Simulation summary

CoSe2 [C2/m]
functional: HISS
density of states within about 0.2 eV of the Fermi level: 0.143 states/eV per atom

Hf3Ta3Si4 [Amm2], [100] axis strained by +2%, remaining dimensions unchanged
functional: OFR2
density of states within about 0.2 eV of the Fermi level: 0.304 states/eV per atom

La4PdAg3 [Pmm2], (001) biaxial strain, ε∥ = +1.5%, ε⊥ = 0
functional: r2SCAN+SOC
density of states within about 0.2 eV of the Fermi level: 0.905 states/eV per atom

MnFe6Ge [P-6m2], [11-20] axis strained by +3.6%, remaining dimensions unchanged
functional: DFT (r2SCAN)
remark: doubtful: the cells may differ in a second way, such as a distortion that only some of them made, so their differences needn't come from the stated change
density of states within about 0.2 eV of the Fermi level: 0.533 states/eV per atom

B20 MnSi [P213]
functional: WC
density of states within about 0.2 eV of the Fermi level: 0.668 states/eV per atom
spin polarisation near the Fermi level: -37.85 %
largest spin moment on one atom: 0.916 μB
experimental value: ordered moment 0.4 μB (cubic B20, for Mn, 0 K)

TaTi5Pt2 [P-4m2]
functional: vdW-DF-cx
density of states within about 0.2 eV of the Fermi level: 0.983 states/eV per atom

Fe8MnNi [P3m1]
functional: DFT (PBEsol)
density of states within about 0.2 eV of the Fermi level: 1.244 states/eV per atom
spin polarisation near the Fermi level: -3.37 %
largest spin moment on one atom: 0.857 μB

AgRh2CoAl4 [R-3m]
functional: HSEsol
density of states within about 0.2 eV of the Fermi level: 0.365 states/eV per atom

Al2B3N3P2 [I-4m2]
functional: DFT (LDA)
density of states within about 0.2 eV of the Fermi level: 0.254 states/eV per atom

Sc4GaC2Pb [P-6m2]
functional: DFT (r2SCAN)
density of states within about 0.2 eV of the Fermi level: 0.203 states/eV per atom
shear modulus (Hill average): 66.92 GPa
Young's modulus (Hill average): 162.6 GPa
elastic constant C11: 201.5 GPa
elastic constant C12: 60.46 GPa
elastic constant C13: 32.24 GPa

ZrPt2 [Immm]
functional: DFT (LDA)
density of states within about 0.2 eV of the Fermi level: 0.592 states/eV per atom
mean Fermi velocity: 3.760 10⁵ m/s

Nb2AlC MAX phase, +1.2% [11-20] uniaxial strain
functional: AM05
density of states within about 0.2 eV of the Fermi level: 0.400 states/eV per atom

Fe2AlB2 MAB phase
functional: SCAN
density of states within about 0.2 eV of the Fermi level: 0.151 states/eV per atom
spin polarisation near the Fermi level: 54.20 %
largest spin moment on one atom: 1.596 μB
experimental value: ordered moment 1 μB (orthorhombic AlFe2B2 type, powder, for Fe, magnetometry)

Fe6AlGe [P-6m2], without spin polarization
functional: LDA (VWN)
density of states within about 0.2 eV of the Fermi level: 2.401 states/eV per atom

FeRh4ZnIn2 [P4/mmm]
functional: DFT (LDA)
density of states within about 0.2 eV of the Fermi level: 0.340 states/eV per atom
spin polarisation near the Fermi level: -44.85 %
largest spin moment on one atom: 3.251 μB

BaRhIrSi2 [I-4m2]
functional: DFT (PBEsol)
density of states within about 0.2 eV of the Fermi level: 0.267 states/eV per atom

YVO3 [Pm-3m]
functional: DFT (r2SCAN)
density of states within about 0.2 eV of the Fermi level: 0.620 states/eV per atom
spin polarisation near the Fermi level: 95.92 %

TaMoAuAl5 [Pmm2], (100) biaxial strain, ε∥ = +1%, ε⊥ = 0
functional: vdW-DF-cx
density of states within about 0.2 eV of the Fermi level: 0.306 states/eV per atom

NbIrGa5 [P4/mmm]
functional: LDA (VWN)
density of states within about 0.2 eV of the Fermi level: 0.487 states/eV per atom

PdAu3Ga6 [P3m1]
functional: DFT (PBEsol)
density of states within about 0.2 eV of the Fermi level: 0.315 states/eV per atom

Nb2GaC [R-3m]
functional: HSE12s
density of states within about 0.2 eV of the Fermi level: 0.374 states/eV per atom
mean Fermi velocity: 5.664 10⁵ m/s
shear modulus (Hill average): 79.72 GPa
Young's modulus (Hill average): 208.2 GPa
elastic constant C11: 336.3 GPa
elastic constant C12: 101.8 GPa

MgGa [C2/m]
functional: HSE12s
density of states within about 0.2 eV of the Fermi level: 0.343 states/eV per atom
mean Fermi velocity: 11.22 10⁵ m/s

Cu2ZnPbS4 [I-42m]
functional: mBEEF
density of states within about 0.2 eV of the Fermi level: 0.266 states/eV per atom

Hf3MoC2N2 [R-3m]
functional: MS-B86bl
remark: doubtful: the k-mesh, or the interpolation on it, may be too coarse
density of states within about 0.2 eV of the Fermi level: 0.278 states/eV per atom